{"compound": "CoCu₃Al₆", "space_group": "P3m1", "method": "r2SCAN", "formation energy [eV/atom]": -0.31}
{"compound": "NaHf₅N₆", "space_group": "C2/m", "method": "r2SCAN", "formation energy [eV/atom]": -1.78}
{"compound": "Sc₂PtSi (1 1 0)", "space_group": "Fm3̄m", "method": "r2SCAN", "surface energy [J/m2]": 0.96}
{"compound": "Ti₂Si", "space_group": "I4/mcm", "system": "dilute solid solution of lithium", "method": "r2SCAN", "lithium heat of solution [eV]": 1.42, "lithium solution energy E_sol at saturation [eV]": 1.42, "lattice volume change per dissolved lithium atom [Å³]": 2.3}
{"compound": "Y₂SbSe", "space_group": "R3̄m", "method": "r2SCAN, quasi-harmonic to first order", "r2SCAN-calculated average linear thermal expansivity at T = 300 K [ppm/K]": 11.8, "mean α_L (r²SCAN, 300–1000 K) [ppm/K]": 12.2, "average Grüneisen parameter at 300 K (r2SCAN)": 1.65, "(∂P/∂T)_V at 300 K (r2SCAN) [MPa/K]": 2.47}
{"compound": "Fe₇Ga₃ (3 1 0)", "space_group": "C2/m", "method": "r2SCAN", "electron work function [eV]": 4.46}
{"compound": "SrCa2CdO4", "space_group": "Cmmm", "method": "r2SCAN", "volume [Å³/atom]": 14.4}
{"compound": "Li2MnN2", "space_group": "Ibam", "method": "r2SCAN", "magnetic moment per atom [μB/atom]": 0.00}
{"compound": "Ti₁₅NbN₁₆", "space_group": "Im3̄m", "system": "dilute solid solution of niobium", "method": "r2SCAN", "solution energy E_sol of the solute [eV]": -1.21, "enthalpy of solution of the dopant at saturation [eV]": 0.42, "change in supercell volume induced by a single dopant atom [Å³]": 2.8, "binding energy E_bind between a dopant atom and a vacancy [eV]": 0.14}
{"compound": "In₅As₃Se₃", "space_group": "P31m", "method": "r2SCAN", "calculated energy band gap [eV]": 0.83}
{"compound": "Ag₆SbF₁₂ (0001)", "space_group": "R3̄", "method": "the study of adsorption in HSE06 (starting from r2SCAN+rVV10's structures)", "energy of adsorption of CO from the Heyd–Scuseria–Ernzerhof (HSE06) functional [eV]": -0.52}
{"compound": "PaMnSi2", "space_group": "Pnma", "method": "r2SCAN", "energy cost of the most favourable interchange of two atoms of different species [eV]": 1.75}
{"compound": "Ti4Pb", "space_group": "I4/m", "system": "(231) surface", "method": "r2SCAN", "surface energy [J/m2]": 1.60}
{"compound": "TiAsTe", "space_group": "Immm", "system": "(010) surface", "method": "PBEsol", "surface energy [J/m2]": 0.71}
{"compound": "Rb8Na16Sb8Se31S", "space_group": "Cm", "system": "(110) surface", "method": "r2SCAN", "surface energy [J/m2]": 0.26}
{"compound": "Fe₅Sn", "space_group": "P3̄m1", "method": "r2SCAN", "formation energy [eV/atom]": 0.05}
{"compound": "Li3YNi8", "space_group": "R3m", "system": "(01-12) surface", "method": "r2SCAN", "surface energy [J/m2]": 1.63}
{"compound": "Zn3N2", "space_group": "Ia-3", "system": "interstitial S", "method": "r2SCAN", "S–host binding energy for a single guest atom [eV]": -1.45, "relaxation volume Ω_rel of an interstitial sulfur atom [Å³]": 17.1, "M_tot(host cell + one S atom) − M_tot(host cell) [Bohr magnetons]": 0.00}
{"compound": "RhSn", "space_group": "P213", "system": "(110) surface, slab: large", "method": "r2SCAN", "energy of sulfur adsorption with the regularized-restored SCAN (r²SCAN) functional [eV]": -1.022}
{"compound": "WNi₃", "space_group": "Pmmn", "method": "PBEsol", "formation energy [eV/atom]": -0.14}
{"compound": "ZrAl₄C₄", "space_group": "P3̄m1", "system": "temperature: 1600", "method": "PET-MAD", "maximum minus minimum axial CTE (300–1600 K, uMLIP MD) [ppm/K]": 1.2}
{"compound": "Mn₂Ga₂S₅", "space_group": "P3̄m1", "method": "r2SCAN+U+rVV10", "magnetic moment per atom [μB/atom]": 0.00}
{"compound": "Ca₂Rh₃Al", "space_group": "R3̄m", "method": "r2SCAN", "calculated energy band gap [eV]": 0.00}
{"compound": "Ni3Sn", "space_group": "P63/mmc", "method": "PBEsol", "bulk modulus K [GPa]": 191}
{"compound": "FeB-type YPt (2 1 0)", "space_group": "Pnma", "method": "r2SCAN", "electron work function [eV]": 3.39}
{"compound": "La₂₃ZrAl₇₂", "space_group": "P6̄m2", "method": "r2SCAN", "volume [Å³/atom]": 22.2}
{"compound": "Mg₂CdO₃", "space_group": "P3̄m1", "method": "HSE06", "n-type Fermi surface complexity factor N_v*K* from HSE06": 1, "HSE06 electron effective mass along the lightest direction [m_0]": 0.31, "largest principal electron effective mass (HSE06) [m_0]": 0.34, "assured electron Fermi-surface complexity factor N_v*K* at the HSE06 level": 1, "assured m*_DOS,e (HSE06) [m_0]": 0.33, "minimum direct CB1–CB2 splitting near the CBM (HSE06, up to 5 eV) [eV]": 3.82}
{"compound": "SmVO3", "space_group": "Pnma", "system": "(121) surface", "method": "r2SCAN+U", "adsorption energy E_ads of CO on a surface metal or metalloid cation [eV]": -0.90}
{"compound": "Tm₂S₃", "space_group": "P2₁/m", "method": "HSE06", "remark": "4f levels left out", "calculated smallest direct band-gap energy E_g,dir [eV]": 1.98}
{"compound": "body-centered tetragonal Li₃BN₂", "method": "r2SCAN", "volume [Å³/atom]": 9.2, "experiment": "Li3BN2 (P42/mnm): volume = 9.45 Å³/atom (diffraction)"}
{"compound": "α-N₂O₄", "method": "r2SCAN+rVV10", "calculated energy band gap [eV]": 3.13}
{"compound": "Ag₂FeSnSe₄ (1 0 0)", "space_group": "I4̄", "system": "slab: large", "method": "RPBE", "RPBE adsorption energy of H [eV]": -0.345, "RPBE adsorption energy of CO [eV]": -0.49, "RPBE adsorption energy difference ΔE_H − ΔE_CO [eV]": 0.14}